Computed values

With PBEsol, we obtain for Mg2Zn (space group Fm-3m) a V/N of 21.8 Å³/atom.
With PBEsol, we obtain for beta-Sn (space group I41/amd) (at 6 GPa) a V/N of 24.6 Å³/atom. In the lab, Sn (I41/amd) at ambient pressure shows a volume of 27.05 Å³/atom (diffraction).
With WC, we obtain for Ta2NbCN2 (space group P-6m2) a V/N of 10.9 Å³/atom.
With PBEsol, we obtain for GeSi3 (space group P-4m2) a V/N of 20.6 Å³/atom.
With RPBE, we obtain for GeC (space group R-3m) a V/N of 12.9 Å³/atom.
Calculations on InAlN2 (space group P3m1) with LDA yield a V/N of 12.5 Å³/atom.
Calculations on Ba-I (+1.2% uniaxial strain along [111]) with LDA yield a V/N of 50.2 Å³/atom. Experimentally, unstrained Ba (Im-3m) has a volume of 62.50 Å³/atom (5 K, diffraction).
Calculations on InBNAs (space group R3m) with PET-OMAD-S (machine-learned potential) yield a V/N of 14.8 Å³/atom.
With PBEsol, we obtain for famatinite (Cu3SbS4) (at 12 GPa) a V/N of 16.9 Å³/atom. In experiments on Cu3SbS4 (I-42m) at ambient pressure, the volume is 19.49 Å³/atom (diffraction).
Calculations on AlBP2 (space group R3m) (-0.5% biaxial strain in the (11-20) plane) with MACE-MPA-0 (machine-learned potential) yield a V/N of 16.0 Å³/atom.
Calculations on SbAl (space group I41/amd) with LDA yield a V/N of 21.9 Å³/atom. When SbAl (F-43m) is measured, the volume is 28.86 Å³/atom (diffraction).
With PBE, we obtain for α-cristobalite GeO2 a V/N of 15.7 Å³/atom. As measured, GeO2 (P42/mnm) has a volume of 9.21 Å³/atom (diffraction).
Calculations on In2GaP3 (space group I-4m2) with PET-OMat-S (machine-learned potential) yield a V/N of 24.5 Å³/atom.
Calculations on Ir (+3.6% uniaxial strain along [001]) with PBEsol+SOC yield a V/N of 14.4 Å³/atom. As measured, unstrained Ir (Fm-3m) has a volume of 14.15 Å³/atom (diffraction).
With r2SCAN, we obtain for AlAs a V/N of 22.9 Å³/atom. Experiment gives it a volume of 22.67 Å³/atom (diffraction).
Calculations on Pt2Si3 (space group P-3m1) with PBE yield a V/N of 16.3 Å³/atom.
With PBE, we obtain for SiC (space group P-6m2) a V/N of 9.1 Å³/atom. In the lab, SiC (24-layer polytype, R3m) shows a volume of 10.37 Å³/atom (diffraction).
With rev-vdW-DF2, we obtain for hcp Re (at 10 GPa) a V/N of 14.4 Å³/atom. In the lab, Re (P63/mmc) at ambient pressure shows a volume of 14.71 Å³/atom (diffraction).
With PET-OMAD-S (machine-learned potential), we obtain for AgAl (space group P-3m1) a V/N of 16.3 Å³/atom. Experiment gives AgAl (R-3m) a volume of 17.18 Å³/atom (diffraction).
With PBE+D3, we obtain for MgZnO2 (space group P4/mmm) a V/N of 9.7 Å³/atom.
Calculations on ThCr2Si2-type LaCo2Si2 (space group I4/mmm) with optB88-vdW yield a V/N of 16.3 Å³/atom. In experiments on LaCo2Si2 (I4/mmm), the volume is 16.27 Å³/atom (diffraction).
Calculations on LiInO2 (space group I41/amd) with PBEsol yield a V/N of 10.8 Å³/atom.
With PBEsol, we obtain for rutile-type WO2 a V/N of 11.0 Å³/atom. When WO2 (P21/c) is measured, the volume is 11.09 Å³/atom (diffraction).
Calculations on antifluorite Mg2Sn (space group Fm-3m) with PBEsol yield a V/N of 25.5 Å³/atom. As measured, it has a volume of 25.80 Å³/atom (diffraction).